| Formula | Symmetry | System | Functional | Remark | Result | measured |
|---|---|---|---|---|---|---|
| magnesium lanthanum titanium oxide MgLaTiO4 | I4mm | - | DFT (PBEsol) | - | N(E) within ~0.2 eV of EF 0.251 states/eV per atom; spin polarization near the Fermi level 82.74 %; largest atomic spin magnetic moment 0.851 μB | - |
| rocksalt chromium(III) nitride | Fm-3m | - | DFT (PBEsol) | not the ground state | N(E) within ~0.2 eV of EF 1.198 states/eV per atom; average vF 2.441 10⁵ m/s; spin polarization near the Fermi level 59.00 %; VRH shear modulus G 94.67 GPa; polycrystalline Young's modulus (Hill) 244.0 GPa; c12 79.77 GPa | Young's modulus 400 GPa (298 K) |
| InGaTe2H2 | Pmm2 | - | PET-MAD-S 1.6 (machine-learned potential) | without LO-TO splitting | highest Γ-point phonon frequency 1391 cm-1 | - |
| In2TeSe | P-6m2 | +3% equibiaxial strain in (0001) | rev-vdW-DF2 | - | mean atomic volume 34 Å3/atom | - |
| iron nickel germanide FeNi2Ge | P4/mmm | -2% equibiaxial strain in (001) | r2SCAN meta-GGA | not the ground state; doubtful | mean atomic volume 11 Å3/atom | - |
| potassium silver gallium chloride K2AgGaCl6 | Fm-3m | -1% equibiaxial strain in (111) | PET-OMAD-S (machine-learned potential) | - | E_strained − E_unstrained 0.640 meV atom⁻¹; average in-plane stress (tensile positive) -0.405 GPa | - |
| zirconium(IV) oxide | I41/amd | constrained to the TiO2 lattice | DFT (PBE) | - | me* 0.48 m_0 | - |
| Al5P4As | I-4 | - | DFT (PBE) | - | mh* (harmonic average over directions) 0.328 m_0 | - |
| Ga2Al2PN3 | Pmm2 | - | DFT (PBE) | - | N(E) within ~0.4 eV of EF 0.037 states/eV per atom; E − E(Fmm2 ordering) -8.912 meV atom⁻¹ | - |
| molybdenum mononitride | P63/mmc | +1% equibiaxial strain in (0001) | DFT-LDA | - | cell length a 2.846 angstrom; c lattice constant 11.16 angstrom; density 9.325 g/cm3; mean nearest-neighbour distance 2.142 angstrom; minimum first-shell coordination distance d_min of Mo 2.127 angstrom; longest Mo bond length in the first coordination shell 2.185 angstrom | unstrained MoN (hexagonal): density 9.2 g/cm³ (298 K) |
| scandium niobium hydride ScNbH2 | Pmmm | - | r2SCAN meta-GGA | - | mean atomic volume 12 Å3/atom | - |
| xenotime-type scandium(III) phosphate | - | - | HSE06 hybrid DFT | - | theoretical energy gap 6.8 eV | optical gap 7.5 eV (powder, exciton peak in VUV luminescence excitation spectrum) |
| sodium metaniobate | R3m | - | DFT (PBEsol) | - | theoretical energy gap 2.2 eV | NaNbO3 (Pbcm): band gap 3.4 eV (photoconductivity) |
| intermetallic AuCuSn8 | C222 | [100] axis strained uniaxially by -2% | DFT (PBEsol) | - | cell length a 6.307 angstrom; unit-cell edge length b 11.82 angstrom; c lattice constant 6.431 angstrom; density 8.380 g/cm3; mean nearest-neighbour distance 2.772 angstrom; minimum first-shell coordination distance d_min of Au 2.857 angstrom | - |
| orthorhombic silver aluminium oxide | - | -2.4% equibiaxial strain in (010) | MACE-MPA-0 (machine-learned potential) | - | E_strained − E_unstrained 5.639 meV atom⁻¹; average in-plane stress (tensile positive) -2.830 GPa | - |
| rocksalt europium sulphide | - | [111] axis strained uniaxially by -0.8% | DFT (PBEsol) | - | net spin moment 3.5 μB per atom | unstrained EuS (fcc, Fm-3m): saturation moment per atom 3.5 μB |
| HfZrTi2Si4 | Pm | +1% biaxial strain in the (001) plane, other dimensions held | DFT (PBE) | - | mean nearest-neighbour distance 2.565 angstrom; minimum first-shell coordination distance d_min of Hf 2.693 angstrom; longest Hf bond length in the first coordination shell 2.854 angstrom | - |
| Pt5SSe6Te3 | P3m1 | -1% equibiaxial strain in (0001) | rev-vdW-DF2 | - | theoretical energy gap 0.0 eV | - |
| intermetallic Fe2CoNi | Pmmm | - | SevenNet-0 (machine-learned potential) | - | mean atomic volume 11 Å3/atom | - |
| PtNiGeSi | Pmn21 | - | DFT-LDA | - | N(E) within ~0.2 eV of EF 0.262 states/eV per atom | - |
| copper zirconium tungsten oxide Cu2ZrWO6 | R-3 | - | PET-MAD-S 1.6 (machine-learned potential) | - | mean atomic volume 11 Å3/atom | - |
| ZrHfSiO6 | P2221 | P2221 atomic arrangement with 100% mixed pairs | DFT (PBEsol) | doubtful | mh* (harmonic average over directions) 2.442 m_0 | - |
| silicon(IV) oxide | P6422 | - | LAK | - | mean atomic volume 14 Å3/atom | volume 13.23 Å³/atom (diffraction) |
| Ti2Se3Te | P3m1 | +0.5% equibiaxial strain in (0001) | DFT-LDA | - | mean atomic volume 22 Å3/atom | - |